First-principles data

Compound, Space group, Case, Method, Remark, Result, experimental value
hexagonal Zn3FeKF9, P-6c2, -, PBE+U, -, highest spin moment of any atom 3.790 μB, -
CrGeTe3, -, "isolated sheet, biaxially strained in plane by +2.4%", LDA, -, highest spin moment of any atom 3.271 μB, -
monoclinic V2Fe4O9, P21/c, -, r²SCAN, -, highest spin moment of any atom 4.020 μB, -
monoclinic FeCoF5, P21/c, -, r²SCAN, -, highest spin moment of any atom 4.250 μB, -
orthorhombic PbVK2As2, Ibam, -, PBE, -, highest spin moment of any atom 1.330 μB, -
tetragonal CoP2O6, P42/mnm, -, PBE, -, highest spin moment of any atom 2.642 μB, -
NaLiMn3O6, C2, "+3% uniaxial strain along [100], other dimensions held", PBEsol, -, highest spin moment of any atom 3.522 μB; E_strain 3.645 meV atom⁻¹; uniaxial stress σ (positive in tension) 4.087 GPa, -
rhombohedral Ni3SeO6, R3, "(10-10) biaxial strain, ε = +1%", r²SCAN, not the ground state, highest spin moment of any atom 1.646 μB, -
double perovskite La2CrFeO6, R-3, +3% uniaxial strain along [1-100], PBEsol, -, highest spin moment of any atom 3.762 μB; E_strain 5.594 meV atom⁻¹; uniaxial stress σ (positive in tension) 5.927 GPa, -
tetragonal MnTiCa2O6, P4/mmm, -, r²SCAN, not the ground state, highest spin moment of any atom 2.375 μB, -
NbMoO5, Amm2, -, PBEsol, doubtful, highest spin moment of any atom 0.492 μB, -
tetragonal FeLiPO4, I-4, ferromagnetic order, PBEsol+U, doubtful: the cell isn't fully relaxed, highest spin moment of any atom 3.354 μB, "FeLiPO4 (olivine, orthorhombic, Pnma): ordered moment = 4.09 μB (for Fe, quoted from earlier work)"
rhombohedral FeBi2LaO6, R3, under 10 GPa, PBEsol, -, highest spin moment of any atom 3.895 μB, -
hexagonal Mn3Ge, P63/mmc, -, PBE, -, highest spin moment of any atom 1.620 μB, "ordered moment = 2.2 μB (hexagonal, breathing kagome, for Mn, 10 K, polarized neutron diffraction)"
tetragonal V2ScAgO6, P4/mmm, -, PBEsol, doubtful, highest spin moment of any atom 0.732 μB, -
orthorhombic Nb2FeAlBa4O12, Amm2, "ε_[010] = +1.5%, uniaxial", PBE, -, highest spin moment of any atom 3.914 μB; E_strain 1.764 meV atom⁻¹; uniaxial stress σ (positive in tension) 2.920 GPa, -
cubic Co4Ca3Li8, Fm-3m, -, PBE, -, highest spin moment of any atom 1.500 μB, -
NiBr2, R-3m, +1.6% biaxial strain in the (0001) plane, PBE, -, highest spin moment of any atom 1.408 μB, unstrained NiBr2 (R-3m): ordered moment = 2 μB (for Ni)
tetragonal NiLa2GeO6, P4/mmm, -, PBEsol, doubtful, highest spin moment of any atom 0.464 μB, -
Fe2Co21B6, Fm-3m, -, PBE, -, highest spin moment of any atom 2.850 μB, -
K2FeGe2O6, C2221, -, r²SCAN, -, highest spin moment of any atom 3.590 μB, -
tetragonal WVO5, I4mm, under 6 GPa, PBE, doubtful, highest spin moment of any atom 0.128 μB, -
orthorhombic CoSr2GeSi2, Fmmm, -, PBE, -, highest spin moment of any atom 0.820 μB, -
rhombohedral ordered NiHf0.5Ti0.5O3, R3, "(0001) biaxial strain, ε = +0.8%", r²SCAN, -, highest spin moment of any atom 1.665 μB, -